First-principles data

Q: What does r2SCAN give for Zn₅Ni₂Sr₂F₁₈ (No. 2)?
A: The highest spin moment of any atom is 1.760 μ_B.

Q: What does r2SCAN give for B2 FeCo (No. 221) (biaxially strained by -2.4% in the (001) plane)?
A: The density of states within about 0.2 eV of the Fermi energy is 0.377 states/eV per atom, the Fermi-surface average of vF is 6.299 10⁵ m/s, the spin polarization near the Fermi level is -32.37 % and the highest spin moment of any atom is 3.003 μ_B.
Experimentally, unstrained FeCo (ordered CsCl type, Pm-3m) has an ordered moment of 3.05 μB (for Fe, approximate).

Q: What does PBE give for TaBe₁₂ (No. 139)?
A: The density of states within about 0.4 eV of the Fermi energy is 0.176 states/eV per atom.

Task: estimate the LDA result for zirconium titanate (ZrTiO₄) (No. 119) (biaxially strained by -1% in the (001) plane).
Answer: calculated lowest direct band-gap energy E_dir 2.586 eV
Experimentally, unstrained ZrTiO4 (alloy, Pbcn) has a band gap of 3.65 eV (diffuse reflectance at room temperature).

Task: estimate the SevenNet-0 (machine-learned potential) result for TiRhAl2 (I4/mmm) (remark: doubtful).
Answer: modulus of rigidity (Hill average) 17.07 GPa, E_Hill 49.40 GPa, elastic stiffness coefficient c11 201.6 GPa, elastic stiffness coefficient c12 108.3 GPa, elastic stiffness coefficient c13 152.6 GPa and elastic stiffness coefficient c33 157.0 GPa

Q: What does MACE-MPA-0 (machine-learned potential) give for Al₄CuCdO₈ (No. 216)?
A: The compression modulus is 168 GPa.

Q: What does PET-OMAD-S (machine-learned potential) give for HgW₆SiSe₆ (No. 174)?
A: The lowest Γ-point phonon frequency excluding acoustic modes (imaginary reported as negative) is -120.6 cm^-1.

Task: estimate the PBE result for TaNbV2O10 (Amm2).
Answer: a 6.964 angstrom, cell parameter along the b axis 6.990 angstrom, c-axis lattice parameter 9.132 angstrom, crystal density 4.002 g/cm^3, mean distance to the closest neighbouring atom 1.778 angstrom and shortest O–neighbor distance in the first coordination shell 1.710 angstrom

Q: What does PBE give for Hf2Zr3O10 (I4/mmm) (+3% biaxial strain in the (001) plane)?
A: The directionally averaged hole effective mass (harmonic mean) is 0.711 m0 and the avg. in-plane stress (+ = tension) is 16.14 GPa.

Q: What does PBEsol give for V₆SiAs (No. 200) (uniaxial strain ε = -1% along [001])?
A: The density of states within about 0.2 eV of the Fermi energy is 1.060 states/eV per atom.

Task: estimate the PBEsol result for Ge5Si2C (P3m1) (+1.5% uniaxial strain along [11-20]).
Answer: strain energy 1.700 meV/atom and uniaxial stress σ (positive in tension) 1.950 GPa

Q: What does rigid-ion Morse (force field) give for MgSc2GeO6 (P21/c) (at 5 GPa)?
A: The V/N is 10.1 Å^3/atom.

Task: estimate the PBE result for GeSiO₄ (No. 164) (at a pressure of 6 GPa) (remark: doubtful).
Answer: directionally averaged hole effective mass (harmonic mean) 1.931 m0

Task: estimate the SevenNet-0 (machine-learned potential) result for GaInPAs (No. 24).
Answer: Debye temperature from elastic constants 259.9 K

Q: What does HSE06 give for a sheet of In3GaTe2Se2 (+2% uniaxial strain in its plane, at right angles to a shortest lattice vector)?
A: The calculated lowest direct band-gap energy E_dir is 2.029 eV.

Task: estimate the vdW-DF-C09 result for W₂Se₃Te (No. 164) (remark: doubtful: it includes the strain energy of another functional's geometry).
Answer: ΔHf -0.35 eV/atom